First-principles data

rev-vdW-DF2 gives AuC12F23 (P1) (no spin) an E_form of -1.09 eV per atom.
r2SCAN predicts that HfSiO (P4/nmm) has an E_form of -1.93 eV per atom.
r2SCAN predicts that TiNbMnFe (F-43m) has an E_form of -0.08 eV per atom.
r²SCAN+rVV10 predicts that NaY2I2Cl (I4/mmm) has an E_form of -1.37 eV per atom.
r2SCAN predicts that Pt2Mo-type VNi2 (Immm) has an E_form of -0.23 eV per atom.
r2SCAN gives NiMgCa₄ (F4̄3m, no. 216) an E_form of -0.04 eV per atom.
r²SCAN+rVV10 gives ordered NaMg₂In₀.₈Ga₀.₂Te₄ (P2₁, no. 4) an E_form of -0.85 eV per atom.
HSE06+D3 gives CaInOHS₂ (P3̄m1, no. 164) an E_form of -1.50 eV per atom.
HSE06+D3 gives Cd₂Na₂S₃ (R3̄m, no. 166) an E_form of -0.87 eV per atom.
r²SCAN+rVV10 gives NbK₃TeS₃ (P1, no. 1) an E_form of -1.31 eV per atom.
HSE06 predicts that Ga₂In₄O₉ (C2/c, no. 15) has an E_form of -1.72 eV per atom.
r2SCAN gives SnLi₂O₃ (P3₁12, no. 151) an E_form of -2.05 eV per atom.
r2SCAN predicts that Zr₂NaN₃ (I4/mmm, no. 139) has an E_form of -1.51 eV per atom.
r2SCAN predicts that tetragonal PdS has an E_form of -0.47 eV per atom. Experiment gives it a formation enthalpy of -75 kJ/mol (298 K, thermochemical tables).
HSE06 predicts that ordered Mg₁.₅Zn₇.₅GeF₂₀ (Pm, no. 6) has an E_form of -2.61 eV per atom.
r2SCAN gives Cu₂S (Cmcm, no. 63) an E_form of -0.20 eV per atom. Measurements on Cu2S (phase not stated) find a formation enthalpy of -79.5 kJ/mol.
r2SCAN predicts that Au (P4₁32, no. 213) has an E_form of 0.07 eV per atom.
r²SCAN+rVV10 gives CaCs₂I₄ (I4/mmm, no. 139) an E_form of -1.81 eV per atom.
r2SCAN gives MoAg₁₅I₂F₁₂ (C2/m, no. 12) an E_form of -0.88 eV per atom.
r2SCAN predicts that ordered Hf₀.₄Zr₀.₂Ti₀.₄OsIrAl (P4mm, no. 99) has an E_form of -0.84 eV per atom.
r2SCAN predicts that Tl3InZr2O10 (P21/m) has an E_form of -1.98 eV per atom.
r²SCAN+rVV10 predicts that InRh12Sb10Se13 (P3) has an E_form of -0.61 eV per atom.
HSE06 gives HfHgCuNaO₄ (P1̄, no. 2) an E_form of -1.78 eV per atom.
r2SCAN gives Ga₂NiO₄ (Imma, no. 74) an E_form of -1.85 eV per atom.
r2SCAN gives Rh₂Ga₂Cu₃LaO₁₂ (Pn3̄, no. 201) an E_form of -1.53 eV per atom.
r²SCAN+rVV10 gives Sc₂O₃ (C2/m, no. 12) an E_form of -3.84 eV per atom. Experimentally, Sc2O3 (Ia-3) has a formation enthalpy of -1918.8 kJ/mol (298 K).
r²SCAN+rVV10 predicts that MgNiGa2 (Cmcm) has an E_form of -0.34 eV per atom.
r2SCAN gives Mo₈Al₃N₁₆ (P2/m, no. 10) an E_form of -0.52 eV per atom.
HSE06 gives Ta₄IrIn₃Bi₇TlO₂₈ (P1, no. 1) an E_form of -1.75 eV per atom.
HSE06 gives LaAc₃O₉ (P1̄, no. 2) (spin-unpolarized) an E_form of -2.65 eV per atom.
r2SCAN gives In₃Au₂ (P6₃/mmc, no. 194) an E_form of -0.30 eV per atom.
r2SCAN predicts that Rh₄ThAc₃ (Pmm2, no. 25) has an E_form of -0.76 eV per atom.